Computed values

* Sb4Si3S12 [P-43m, No. 215]: r²SCAN formation enthalpy -0.33 eV per atom
* Lu4Rh7Ge6 [Im-3m, No. 229]: r²SCAN atomic volume 16.6 Å^3/atom [experiment: volume = 16.48 Å³/atom (diffraction)]
* Ag5AsSe4I2 [Amm2, No. 38]: r2SCAN+rVV10 atomic volume 26.1 Å^3/atom
* Na2FeO3 [Cc, No. 9]: r²SCAN atomic volume 12.1 Å^3/atom